When BaYAu2Si2 (space group P-3m1, trigonal) is calculated with r²SCAN, the density is 7.84 g/cm³, the energy above competing phases is 16 meV/atom, the cohesive energy is 4.52 eV/atom and the states at Fermi level is 0.42 per eV per atom.
We ran r²SCAN on NaMg2InS4 (space group Cmmm, orthorhombic) and found that its net moment is 0.00 μB per atom.
We ran r²SCAN on zincite (ZnO) (remark: without LO-TO splitting) and found that its top optical phonon is 544 cm⁻¹. Measurements on ZnO (P63mc) find a highest zone-centre phonon of 552 cm⁻¹ (the silent B1 mode, at 10 K, by inelastic neutron scattering, on a single crystal).
When Hf2FeH2 (space group I4/mmm, tetragonal) is calculated with r²SCAN, the density is 11.83 g/cm³, the energy above competing phases is 49 meV/atom, the cohesive energy is 4.79 eV/atom and the states at Fermi level is 0.34 per eV per atom.
We ran phonons alone in r²SCAN, at 300 K on Nb3PdAu (space group I4mm, tetragonal) and found that its mean free path of electrons at 300 K in r2SCAN is 8.0 nm.
We ran r²SCAN, of the electrons alone, at long wavelengths on Na2Nb2Si3O12 (space group P213) and found that its refractive index is 1.811 and its birefringence is 0.000.
When Ba3Sc2O6 (space group I4/mmm, tetragonal) is calculated with r²SCAN, the density is 5.39 g/cm³, the energy above competing phases is -11 meV/atom and the cohesive energy is 6.16 eV/atom.
When Ba(BH4)2 (space group R-3, rhombohedral) is calculated with r²SCAN, the net moment is 0.00 μB per atom.
When BaSrHfZrO6 (space group P4mm) is calculated with r²SCAN+rVV10, the net moment is 0.00 μB per atom.
We ran r²SCAN+rVV10 fit to orders, mean field on CrSBr (space group F-43m, cubic) (transition: Curie) and found that its mean-field Curie temperature by the fit to orders is 215 K.
When KBr2F (space group Pmc21) is calculated with r²SCAN, the density is 3.20 g/cm³, the energy above competing phases is 33 meV/atom and the cohesive energy is 2.54 eV/atom.
We ran GGA-PBEsol on RbZr3C2O2 (space group P3m1) and found that its energy of formation is -1.76 eV per atom.
When BaZn2O3 (space group Cmc2_1, orthorhombic) is calculated with DD-r²SCANH with spin-orbit coupling, the excess of the least direct gap over the band gap by DD-r2SCANH is 0.00 eV.
When PdSbPo (space group P2_13, cubic) is calculated with r²SCAN, the density is 9.57 g/cm³, the energy above competing phases is 8 meV/atom, the cohesive energy is 3.23 eV/atom and the states at Fermi level is 0.42 per eV per atom.
When AlBr3 (space group C2/m, monoclinic) is calculated with r²SCAN, the volume is 28.6 Å³ per atom. As measured, AlBr3 (P21/c) has a volume of 34.16 Å³/atom (293 K, diffraction).
We ran r²SCAN on Cr2B3 (space group Cmcm, orthorhombic) (nonmagnetic calculation) and found that its density is 5.87 g/cm³, its cohesive energy is 5.44 eV/atom and its states at Fermi level is 0.599 per eV per atom. In experiments on Cr2B3 (orthorhombic, Cmcm), the density is 5.6 g/cm³.